First-principles data

spinel tricobalt tetrasulfide was studied in MACE-MPA-0 (machine-learned potential), where its volume per atom equals 14.3 Å^3/atom. As measured, Co3S4 (Fd-3m) has a volume of 14.84 Å³/atom (diffraction).
Ta5V2C6Si (R3m) was studied in PET-OMat-S (machine-learned potential), where its volume per atom equals 11.5 Å^3/atom.